ScPtGe (space group Pnma); r2SCAN; lattice constant a 6.633 Å; lattice constant b 4.220 Å; lattice constant c 7.441 Å; vs measured: a = 6.589 Å (Guinier powder X-ray diffraction, on the paper's own axes)
Ga₂Al₂NP₃ (space group R3m); r2SCAN; lattice constant a 3.682 Å; lattice constant c 36.16 Å
CrTiVSe₄ (space group P1); r2SCAN; lattice constant a 3.665 Å; lattice constant b 6.377 Å; lattice constant c 6.982 Å
Pt₉In₂Bi (space group P4/mmm); r2SCAN; lattice constant a 4.048 Å; lattice constant c 12.17 Å
TaWMo₂P₄ (space group P3m1), C-on-P substitution (C_P) (next to 3 Mo and 3 Ta), 1 in every 16 substituted; r2SCAN; lattice constant a 3.239 Å; lattice constant c 12.78 Å; mean distance from the doped site to its 6 nearest neighbours 2.359 Å; change in volume per atom -1.667 %
Ti₂PtNiCu₂Al₂ (space group P4̄m2), vanadium-on-Ti substitution, 1 in every 8 substituted; PBEsol; lattice constant a 4.194 Å; lattice constant c 6.076 Å; mean distance from the doped site to its 14 nearest neighbours 2.741 Å; change in volume per atom -0.582 %
antimony selenide, S-on-Se substitution (S_Se) (site 1 of 2) in a sheet, 1 in every 18 substituted; PBEsol; lattice constant a 4.125 Å; lattice constant b 12.87 Å; height between the outermost atoms 3.132 Å; mean distance from the doped site to its 2 nearest neighbours 2.488 Å; change in area per atom -0.295 %
CeNi9Si2 (space group I41/amd); r2SCAN; lattice constant a 9.700 Å; lattice constant c 6.131 Å
MgCd₂SeTe₂ (space group Imm2), Ga-on-Cd substitution (Ga_Cd) (next to 2 Se and 2 Te), 1 in every 10 substituted; r2SCAN; lattice constant a 4.494 Å; lattice constant b 4.560 Å; lattice constant c 18.86 Å; mean distance from the doped site to its 4 nearest neighbours 2.697 Å; change in volume per atom -0.196 %
MgMoO4 (space group C2/c), N substituting for O (2-fold site), 1 in 24; r2SCAN+D3(BJ); lattice constant a 6.312 Å; lattice constant b 12.00 Å; lattice constant c 4.836 Å; mean distance from the doped site to its nearest neighbour 1.813 Å; change in volume per atom -0.122 %
YCuPbS₃ (space group Pnma), Bi-on-Pb substitution (Bi_Pb), 1 in every 8 substituted; HSE06; lattice constant a 10.26 Å; lattice constant b 3.932 Å; lattice constant c 13.03 Å; mean distance from the doped site to its 7 nearest neighbours 3.003 Å; change in volume per atom 0.346 %
Ta₂Pt₉In (space group P4/mmm); r2SCAN; lattice constant a 3.981 Å; lattice constant c 12.00 Å
Hf2TaS4Se2 (space group C2/m); r2SCAN+D3(BJ); lattice constant a 18.58 Å; lattice constant b 3.564 Å; lattice constant c 6.055 Å; density 6.826 g/cm³; mean distance to the nearest neighbour 2.526 Å; β of the conventional cell 90.66 °
A15 V₃Sn (space group Pm3̄n), Sb-on-Sn substitution (Sb_Sn), 1 in every 8 substituted; r2SCAN; lattice constant a 4.932 Å; mean distance from the doped site to its 12 nearest neighbours 2.746 Å; change in volume per atom -0.206 %
TlIn₅S₆ (space group P2₁/m), Cd-on-Tl substitution (Cd_Tl), 1 in every 4 substituted; r2SCAN; lattice constant a 9.043 Å; lattice constant b 3.923 Å; lattice constant c 17.40 Å; mean distance from the doped site to its 13 nearest neighbours 3.620 Å; change in volume per atom -0.347 %
InAl₅As₆ (space group C2), Cd-on-In substitution (Cd_In), 1 in every 4 substituted; r2SCAN; lattice constant a 12.84 Å; lattice constant b 5.755 Å; lattice constant c 8.103 Å; mean distance from the doped site to its 4 nearest neighbours 2.616 Å; change in volume per atom -0.059 %
MgScAu₂Si₂ (space group Amm2), Sn-on-Si substitution (Sn_Si), 1 in every 8 substituted; r2SCAN; lattice constant a 6.956 Å; lattice constant b 4.229 Å; lattice constant c 7.322 Å; mean distance from the doped site to its 7 nearest neighbours 2.808 Å; change in volume per atom 2.678 %
MoBiF₆ (space group R3̄); r2SCAN (remark: doubtful); lattice constant a 5.387 Å
RuCuSn4 (space group Fmmm), Pb substituting for Sn, 1 in 16; r2SCAN; lattice constant a 9.357 Å; lattice constant b 9.405 Å; lattice constant c 11.09 Å; mean distance from the doped site to its 13 nearest neighbours 3.214 Å; change in volume per atom 0.877 %
V9Cu (space group Cmmm); r2SCAN; lattice constant a 3.035 Å; lattice constant b 3.968 Å; lattice constant c 21.69 Å; density 6.637 g/cm³; mean distance to the nearest neighbour 2.498 Å; shortest distance between two atoms 2.498 Å
PbCd₇S₈ (space group Amm2), As-on-S substitution (As_S) (site 3 of 4), with 6.25% arsenic; r2SCAN; lattice constant a 8.471 Å; lattice constant b 8.416 Å; lattice constant c 11.91 Å; mean distance from the doped site to its 4 nearest neighbours 2.620 Å; change in volume per atom 0.084 %
Sn₃Ge₃Se₅Te (space group Cm), Sb-on-Ge substitution (Sb_Ge) (next to 5 Se and 1 Te), with 11.1% antimony; PBEsol; lattice constant a 18.13 Å; lattice constant b 4.095 Å; lattice constant c 8.386 Å; mean distance from the doped site to its 6 nearest neighbours 2.929 Å; change in volume per atom 0.927 %
Ta₃Ru₄Al (space group R3̄m); r2SCAN; lattice constant a 4.382 Å; lattice constant c 21.77 Å; density 13.40 g/cm³; mean distance to the nearest neighbour 2.663 Å; shortest distance between two atoms 2.652 Å
NiAu₂ (space group C2/m); PBEsol; lattice constant a 9.361 Å; lattice constant b 2.828 Å; lattice constant c 7.297 Å; density 16.94 g/cm³; mean distance to the nearest neighbour 2.560 Å; β of the conventional cell 113.2 °
PuNi₂Si₂ (space group I4/mmm); PBEsol; lattice constant a 3.874 Å; lattice constant c 9.686 Å
UMnO4 (space group Imma), Cu substituting for Mn, 1 in 4; PBEsol; lattice constant a 6.561 Å; lattice constant b 6.917 Å; lattice constant c 6.361 Å; mean distance from the doped site to its 6 nearest neighbours 2.164 Å; change in volume per atom -1.833 %
MgIn₂SnAs₄ (space group I4̄2m), Ge-on-In substitution (Ge_In), 1 in every 10 substituted; r2SCAN; lattice constant a 6.091 Å; lattice constant c 12.07 Å; mean distance from the doped site to its 4 nearest neighbours 2.529 Å; change in volume per atom -0.257 %
PdAg₂F₆ (space group P3̄1m); r2SCAN; lattice constant a 5.488 Å; lattice constant c 4.891 Å
Mo3Al8 (space group C2/m), Cd substituting for Al (site 2 of 4), 1 in 24; r2SCAN; lattice constant a 9.232 Å; lattice constant b 3.645 Å; lattice constant c 10.02 Å; mean distance from the doped site to its 12 nearest neighbours 2.802 Å; change in volume per atom 0.917 %
ScZnGaAl (space group Pmmm), Ta-on-Sc substitution (Ta_Sc), 1 in every 8 substituted; r2SCAN; lattice constant a 4.002 Å; lattice constant b 4.011 Å; lattice constant c 4.068 Å; mean distance from the doped site to its 12 nearest neighbours 2.822 Å; change in volume per atom -1.448 %
YNi₃Cu₉ (space group P1̄), Mn-on-Cu substitution (Mn_Cu) (next to 10 Cu, 3 Ni and 1 Y), 1 in every 18 substituted; r2SCAN; lattice constant a 4.769 Å; lattice constant b 6.319 Å; lattice constant c 6.333 Å; mean distance from the doped site to its 14 nearest neighbours 2.713 Å; change in volume per atom 0.884 %
YCoRuGe₂ (space group I4̄m2); PBEsol; lattice constant a 4.042 Å; lattice constant c 9.998 Å; density 8.016 g/cm³; mean distance to the nearest neighbour 2.518 Å; shortest distance between two atoms 2.366 Å